Simulation summary

- KPtO$_3$ in Pm-3m: r2SCAN crystal density 7.49 g/cm3, energy relative to the most stable decomposition products 313 meV atom⁻¹, cohesion energy 3.69 eV atom⁻¹, N(E$_F$) 0.52 per eV per atom
- MgAuSb in P6$_3$/mmc: PBE cell volume per atom 21.8 Å3/atom
- Sc$_2$CCl$_2$ in R-3m, temperature: 600, doping: 20: a relaxation time of 10 fs in r²SCAN with spin-orbit coupling n-type PF_max (600 K, τ = 10 fs) 49.7 μW/(cm K²), p-type PF_max (600 K, τ = 10 fs) 29.6 μW/(cm K²)
- MgZnTe2 in F-43m: r2SCAN crystal density 4.60 g/cm3, energy relative to the most stable decomposition products 23 meV atom⁻¹, cohesion energy 2.72 eV atom⁻¹
- LiZnP in P6$_3$mc: HSE06 calculated minimum direct band gap 2.04 eV
- Hg$_2$Nb$_2$O$_7$ in P4$_1$2$_1$2: HSE06 calculated minimum direct band gap 2.20 eV
- Na$_2$PdSe$_2$ in Cmc2$_1$: r2SCAN magnetic moment per atom 0.00 μB/atom
- NdTaO$_4$ in P2$_1$, ISPIN = 1: r2SCAN formation energy per atom -3.47 eV atom⁻¹
- Ta$_4$NiGe in I422: r2SCAN cell volume per atom 16.1 Å3/atom
- ScCu$_2$Si$_2$ in I4/mmm: PBEsol, Reuss's bound at 300 K PBEsol-calculated K$_{Reuss}$ at 300 K 126 GPa
- ZrP2S7 in C2: r²SCAN+rVV10 formation energy per atom -0.70 eV atom⁻¹
- TlNi$_2$S$_3$ in P-3m1: r2SCAN cell volume per atom 19.3 Å3/atom
- PtBiSb in P213: r2SCAN spectral width of the hyperbolic region 0.00 eV, chroma √(a*² + b*²) 2, CIELAB lightness 82, CIELAB red–green component 0.00, CIELAB b* -2, lowest plasma energy ħω_p over all polarisations 2.27 eV
- ScTi2Nb3In2 in P4/mmm: r²SCAN+rVV10 (remark: the magnetic order is undecided) maximum local magnetic moment 0.25 μ_B, saturation magnetisation μ_0M_s 0.02 T, abs(P(E$_F$)) 7 %, energy gain of the FM state over the most stable alternative spin configuration -0.2 meV per magnetic atom
- ZnCN$_2$ in I-4m2: HSE06 magnetic moment per atom 0.00 μB/atom
- Rb2LiGaF6 in P4/mmm: r2SCAN cell volume per atom 14.0 Å3/atom [measured: Rb2LiGaF6 (R-3m): volume = 14.17 Å³/atom (diffraction)]